Ti4Si3GeSe4 (I-42m) by HSE → theoretical energy band gap 0.00 eV
orthorhombic Mn₂Al (Fmmm) by HSE → theoretical energy band gap 0.00 eV
Ga2Al5P7 (Imm2) by HSE → theoretical energy band gap 2.21 eV
cubic In₃AlN₄ (P4̄3m), (001) plane strained biaxially by +2% by r2SCAN+rVV10 → theoretical energy band gap 0.75 eV
rhombohedral Zr₂AlN (R3m) by HSE → theoretical energy band gap 0.00 eV
chalcopyrite magnesium silicon phosphide (I4̄2d) by HSEsol → theoretical energy band gap 1.85 eV; vs experiment: band gap 2.2 eV
Co2Si (Fm-3m) by HSEsol → theoretical energy band gap 0.00 eV; vs experiment: Co2Si (Pnma): band gap 0 eV (metallic, no gap)
antiperovskite Sc₃InN, -3% strain along [111], no Poisson relaxation by HSE → theoretical energy band gap 0.00 eV
triclinic Tc₂As₃P₅ (P1) by HISS → theoretical energy band gap 1.20 eV
hexagonal Hf₂AlB₆ (P6/mmm) by HSE → theoretical energy band gap 0.00 eV
cubic ZrIrBi (F4̄3m) by GGA-PBEsol (remark: doubtful: two programs disagree under PBEsol) → theoretical energy band gap 0.40 eV
tetragonal BeCdSi₂As₄ (I4̄) by HSE → theoretical energy band gap 1.83 eV
monoclinic mercury(II) molybdate (HgMoO₄) (C2/c), uniaxially strained by +1.6% along [100] by GGA-PBEsol → theoretical energy band gap 2.03 eV
trigonal GaAlAsSb (P3m1) by TASK → theoretical energy band gap 1.37 eV
CsTlCu2Br3Cl (P1) by DD-RSH-CAM+SOC → theoretical energy band gap 5.03 eV
orthorhombic AlB₂N₃ (Imm2), (010) plane strained biaxially by -1% by DD-RSH-CAM → theoretical energy band gap 5.27 eV
monoclinic In₂AlGaPAs₃ (Cm) by B3PW91 → theoretical energy band gap 1.56 eV
rhombohedral graphite (carbon), uniaxially strained by -2% along [112̄0] by r2SCAN+rVV10 → theoretical energy band gap 0.00 eV; vs experiment: unstrained C (diamond, Fd-3m): band gap 5.5 eV (300 K)
monoclinic CaZnP (C2/m) by GW (G0W0@r2SCAN) → theoretical energy band gap 1.34 eV
monoclinic MgHgZnSSe₂ (Cc) by LDA → theoretical energy band gap 0.75 eV
orthorhombic GaAl₂B₂N₅ (Imm2), at 8 GPa by HSE → theoretical energy band gap 4.00 eV
monoclinic RbCdClBr₂ (P2₁/m), (001) plane strained biaxially by -1.5% by TASK → theoretical energy band gap 4.90 eV
monoclinic scandium vanadate (ScVO₄) (P2/c) by HSE → theoretical energy band gap 3.32 eV; vs experiment: ScVO4 (I41/amd): optical gap 3.49 eV (77 K, lowest band of the luminescence excitation spectrum)
orthorhombic Al₂BP₃ (Imm2) by GGA-PBEsol → theoretical energy band gap 0.72 eV